{"compound": "orthorhombic VTa3S10", "space_group": "Amm2", "method": "PET-MAD-S 1.6 (machine-learned potential)", "remark": "without LO-TO splitting", "highest zone-center phonon [cm⁻¹]": 498}
{"compound": "hexagonal SiO2", "space_group": "P6222", "method": "GW (G₀W₀@PBE)", "calculated smallest direct gap [eV]": 8.854, "experiment": "SiO2 (P42/mnm): optical gap = 8.75 eV (single crystal, 290 K, optical absorption threshold)"}
{"compound": "tetragonal Cs2GeBrI5", "space_group": "I4mm", "method": "GGA-PBEsol", "calculated band gap [eV]": 0.00}
{"compound": "tetragonal TiZrCaSrO6", "space_group": "P-42c", "system": "uniaxially strained by +1% along [001]", "method": "r2SCAN+D3(BJ)-ATM", "hole mass (harmonic mean over directions) [m_e]": 1.389, "energy relative to the unstrained cell [meV/atom]": 1.177, "uniaxial stress, positive in tension [GPa]": 2.983}
{"compound": "trigonal AlIn5N6", "space_group": "P3m1", "system": "+1.5% (0001) biaxial strain, out-of-plane dimension fixed", "method": "PBEsol+D3", "remark": "doubtful: the gap is so narrow that the bands may be crossed or inverted", "calculated smallest direct gap [eV]": 0.054}
{"compound": "SiHfCN", "space_group": "P4/mmm", "method": "MACE-MPA-0 (machine-learned potential)", "elastic constant C44 [GPa]": 66.17}
{"compound": "orthorhombic Ni2CoFe", "space_group": "Pmm2", "system": "uniaxially strained by +0.5% along [001]", "method": "optB86b-vdW", "density of states within about 0.2 eV of the Fermi level [states/eV per atom]": 1.040, "mean Fermi velocity [10⁵ m/s]": 2.604, "spin polarisation near the Fermi level [%]": -67.68, "largest spin moment on one atom [μB]": 2.576, "energy relative to the unstrained cell [meV/atom]": 0.199, "uniaxial stress, positive in tension [GPa]": 1.118}
{"compound": "wurtzite AlN", "space_group": "P63mc", "system": "-2% uniaxial strain along [0001]", "method": "GGA-PBEsol", "lowest optical phonon at the zone centre (negative if imaginary) [cm⁻¹]": 241.1}
{"compound": "rh-In2O3", "system": "ε_biax = -1.5% in the (0001) plane", "method": "GGA-PBEsol", "volume [Å³ per atom]": 12.6, "experiment": "unstrained In2O3 (R-3c): volume = 12.61 Å³/atom (diffraction)"}
{"compound": "cubic In2Pt", "space_group": "Fm-3m", "method": "optB88-vdW", "density of states within about 0.2 eV of the Fermi level [states/eV per atom]": 0.407, "mean Fermi velocity [10⁵ m/s]": 10.70}
{"compound": "PtNi3Ge4", "space_group": "Pmc21", "system": "+1.5% uniaxial strain along [100]", "method": "DFT-LDA", "volume [Å³ per atom]": 13.6}
{"compound": "monoclinic GeSiS2Se2", "space_group": "C2", "system": "uniaxially strained by +0.5% along [001]", "method": "GW (G₀W₀@PBEsol)", "calculated band gap [eV]": 2.77}
{"compound": "trigonal ZnMgTe2", "space_group": "P3m1", "method": "GGA-PBE", "density [g/cm³]": 4.472, "mean distance to the nearest neighbour [Å]": 2.716, "lattice constant a [Å]": 4.474, "lattice constant c [Å]": 7.388, "mean distance from the Te site to its 4 nearest neighbours [Å]": 2.751}
{"compound": "CaCu3Ru4O12", "space_group": "Im-3", "method": "LDA+U", "density of states within about 0.4 eV of the Fermi level [states/eV per atom]": 0.786, "spin polarisation near the Fermi level [%]": 14.87, "largest spin moment on one atom [μB]": 0.305}
{"compound": "trigonal Pd2Co5Ni", "space_group": "P3m1", "system": "ε_biax = +3% in the (0001) plane", "method": "GGA-PBE", "density of states within about 0.2 eV of the Fermi level [states/eV per atom]": 1.095, "spin polarisation near the Fermi level [%]": -66.62, "largest spin moment on one atom [μB]": 1.917, "energy relative to the unstrained cell [meV/atom]": 23.25, "mean in-plane stress, positive in tension [GPa]": 9.450}
{"compound": "hexagonal SiGe", "space_group": "P63/mmc", "method": "rev-vdW-DF2", "remark": "doubtful: it includes the strain energy of another functional's geometry", "formation energy [eV per atom]": 0.33}
{"compound": "Ga3Sb2As", "space_group": "P3m1", "system": "-1.5% biaxial strain in the (0001) plane", "method": "MACE-MPA-0 (machine-learned potential)", "volume [Å³ per atom]": 27.2}
{"compound": "rhombohedral ZnHgSSe", "space_group": "R3m", "system": "at 2 gigapascals", "method": "GGA-PBE", "lowest optical phonon at the zone centre (negative if imaginary) [cm⁻¹]": 29.08}
{"compound": "HfNb2C3", "space_group": "C2/m", "system": "C2/m order with 44% unlike pairs", "method": "GGA-PBE", "volume [Å³ per atom]": 11.6}
{"compound": "orthorhombic NiPdCoMn", "space_group": "Pmmm", "system": "ε_biax = -2% in the (100) plane", "method": "PET-OMat-S (machine-learned potential)", "energy relative to the unstrained cell [meV/atom]": 6.222, "mean in-plane stress, positive in tension [GPa]": -4.127}
{"compound": "hexagonal ReSnS4", "space_group": "P-6m2", "method": "rVV10", "volume [Å³ per atom]": 20.8}
{"compound": "rhombohedral PtSiCSn", "space_group": "R3m", "system": "at 16 gigapascals", "method": "rev-vdW-DF2", "calculated band gap [eV]": 0.00}
{"compound": "tetragonal FePd", "space_group": "P4/mmm", "system": "in the NiFe lattice", "method": "r2SCAN+rVV10", "density of states within about 0.2 eV of the Fermi level [states/eV per atom]": 0.448, "mean Fermi velocity [10⁵ m/s]": 6.572, "spin polarisation near the Fermi level [%]": -47.42, "largest spin moment on one atom [μB]": 2.906, "experiment": "unstrained Fe0.5Pd0.5 (alloy, disordered fcc, Fm-3m): ordered moment = 3 μB (for Fe, approximate, neutron diffraction)"}
{"compound": "rhombohedral ZnGeN2", "space_group": "R-3m", "method": "GGA-PBEsol", "electron effective mass [electron masses]": 0.43}